First-principles data

With PBE, we obtain for GdMgPt2 (space group P63/mmc) a bulk modulus B of 107 GPa.
Calculations on Th2O(PO4)2 (space group #12) with r2SCAN yield a calculated minimum direct band gap of 5.89 eV.
With r2SCAN+U, we obtain for FeRhO3 (space group #194) an E_f of -1.30 eV per atom.
Calculations on EuNi2 (space group #194) with r2SCAN yield a net magnetization of 2.17 μ_B/atom.
With r2SCAN, we obtain for TlVCl3 (space group #194) a largest atomic magnetic moment of 2.37 μB, a J_s of 0.00 T and an energy by which FM order is favored over the best competing order of -153 meV per magnetic atom.
Calculations on MnMoO4·H2O (space group #2) with r2SCAN+U+rVV10 yield a largest atomic magnetic moment of 4.19 μB, a J_s of 0.00 T and an energy by which FM order is favored over the best competing order of -4 meV per magnetic atom.
With r2SCAN, we obtain for KGdTe2 (space group R-3m) a density of 5.16 g/cm3, an E_hull (compound itself excluded from the hull) of -153 meV atom⁻¹ and an atomisation energy per atom of 4.00 eV per atom.
With r2SCAN, we obtain for Au2Be (space group I4/mmm) an E_f of -0.12 eV per atom.
With HSE06, we obtain for LiCd2InTe4 (space group #121) a calculated band gap of 1.93 eV.
With r2SCAN, we obtain for BaLa2MnS5 (space group I4/mcm) a ΔE = E(FM) − E(lowest order, noncollinear included) of 25 meV per magnetic atom.
With r2SCAN, we obtain for NaScIn2F6 (space group #225) an E_f of -3.00 eV per atom.
Calculations on LiBiO2 (space group Ibam) with r2SCAN yield an atomic volume of 14.3 Å3/atom. Experimentally, it has a volume of 14.51 Å³/atom (diffraction).
Calculations on Rb4CrSe3 (space group #9) with r2SCAN yield a net magnetization of 0.00 μ_B/atom.
With r2SCAN+U fit to orders, Monte Carlo, we obtain for Tl2NiMnCl6 (space group #123) an antiferromagnetic ordering temperature T_N by total-energy mapping of 228 K.
Calculations on VMo3N4 (space group #186) with PBE yield a net magnetization of 0.00 μ_B/atom.
With PBE, we obtain for CaSiF6 (space group R-3) an atomic volume of 15.4 Å3/atom.